First-principles data

Compound & Symmetry & Case & Functional & Remark & top zone-centre optical mode [cm-1] & experimental value \\
\hline
ZrPtCu2 & P4/mmm, tetragonal & - & r²SCAN & without LO-TO splitting & 206 & - \\
kesterite-type copper zinc tin sulfide & - & -3% axial strain in the [001] direction & GGA-PBEsol & without LO-TO splitting & 340 & unstrained Cu2ZnSnS4 (I-4): highest zone-centre phonon = 352 cm⁻¹ (single crystal, polarised Raman scattering) \\
RuAl2 & Cmcm, orthorhombic & - & GGA-PBEsol & without LO-TO splitting & 459 & - \\
In6AlP5As2 & R3m, rhombohedral & - & GGA-PBEsol & without LO-TO splitting & 426 & - \\
cubic diamond (carbon) & - & +3% equibiaxial strain in (110), other strain components zero & GGA-PBEsol & without LO-TO splitting & 1273 & unstrained C (diamond, Fd-3m): highest zone-centre phonon = 1332 cm⁻¹ (single crystal, T2g, Raman) \\
Hf2GaBi3 & P-4m2 & - & HSE & without LO-TO splitting & 172 & - \\
Au2AsPO8 & C2, monoclinic & +2.4% axial strain in the [010] direction & GGA-PBEsol & without LO-TO splitting & 1010 & - \\
InGa5P6 & P3m1, trigonal & - & r²SCAN & without LO-TO splitting & 390 & - \\
NaAlGeO4 & I-4, tetragonal & - & r²SCAN & without LO-TO splitting & 889 & - \\
MgZnPb2As4 & I-4, tetragonal & uniaxially strained by +2.4% along [100], zero transverse strain & PET-OMat-S (machine-learned potential) & without LO-TO splitting & 270 & - \\
ScPdNi4 & F-43m, cubic & +3% axial strain in the [110] direction & SevenNet-0 (machine-learned potential) & without LO-TO splitting & 333 & - \\
1T-niobium(IV) telluride & - & uniaxially strained by -1.5% along [1-100], zero transverse strain & HSE06+D3(BJ) & without LO-TO splitting & 286 & unstrained NbTe2 (monoclinic distorted 1T, C2/m): highest zone-centre phonon = 254.1 cm⁻¹ (Raman spectroscopy) \\
Lu4SnC2P & P-6m2 & - & GGA-PBEsol & without LO-TO splitting & 512 & - \\
ScGaAlN3 & P3m1, trigonal & - & GGA-PBEsol & without LO-TO splitting & 701 & - \\
CsHTe & P2_1/m, monoclinic & - & GGA-PBEsol & without LO-TO splitting & 2001 & - \\
V10InGa & C2/m, monoclinic & +2% equibiaxial strain in (100), other strain components zero & PET-OMAD-S (machine-learned potential) & without LO-TO splitting & 308 & - \\